{"compound": "tetragonal Al4In2YTb", "space_group": "P4/mmm", "method": "DFT-PBEsol", "cell volume per atom [A^3/atom]": 20.4}
{"compound": "chalcopyrite copper indium disulfide", "system": "external pressure of 1.5 GPa", "method": "DFT-HSE06", "cell volume per atom [A^3/atom]": 21.0, "experimental value": "CuInS2 (I-42d) at ambient pressure: volume 21.22 Å³/atom (diffraction)"}
{"compound": "Sr2ZrAu3Sb4", "space_group": "P-4m2", "method": "DFT (LDA)", "cell volume per atom [A^3/atom]": 25.2}
{"compound": "tetragonal Sn2Pd2Nd", "space_group": "I4/mmm", "system": "-1% uniaxial strain parallel to [100]", "method": "DFT-r2SCAN", "remark": "doubtful: the cells may be in different spin or electronic states, so their differences needn't come from the stated change", "cell volume per atom [A^3/atom]": 22.9}
{"compound": "orthorhombic SnCu2S2Te", "space_group": "Imm2", "method": "DFT-PBEsol", "cell volume per atom [A^3/atom]": 22.0}
{"compound": "tetragonal GaIn4Au3Ba2", "space_group": "P-4m2", "system": "-1% isotropic strain within the (100) plane", "method": "DFT-PBEsol", "cell volume per atom [A^3/atom]": 25.3}
{"compound": "Hg7S2Te5", "space_group": "R3m", "system": "at 2 GPa", "method": "DFT-PBEsol", "cell volume per atom [A^3/atom]": 30.6}
{"compound": "Cu4ZnGa3", "space_group": "R-3m", "method": "DFT-r2SCAN", "cell volume per atom [A^3/atom]": 13.0}
{"compound": "tetragonal Ni3Pt2V3Mn2", "space_group": "P4/mmm", "method": "DFT-r2SCAN", "remark": "doubtful", "cell volume per atom [A^3/atom]": 13.2}
{"compound": "CuAu-ordered copper thiogallate", "space_group": "P-4m2", "method": "DFT-r2SCAN", "cell volume per atom [A^3/atom]": 18.6, "experimental value": "CuGaS2 (I-42d): volume 18.72 Å³/atom (diffraction)"}
{"compound": "tetragonal CuPd2Zr", "space_group": "I4/mmm", "system": "-3% isotropic strain within the (110) plane", "method": "DFT-PBEsol", "cell volume per atom [A^3/atom]": 14.7}
{"compound": "orthorhombic GaCuZn2Se4", "space_group": "Amm2", "method": "DFT-PBEsol", "cell volume per atom [A^3/atom]": 22.1}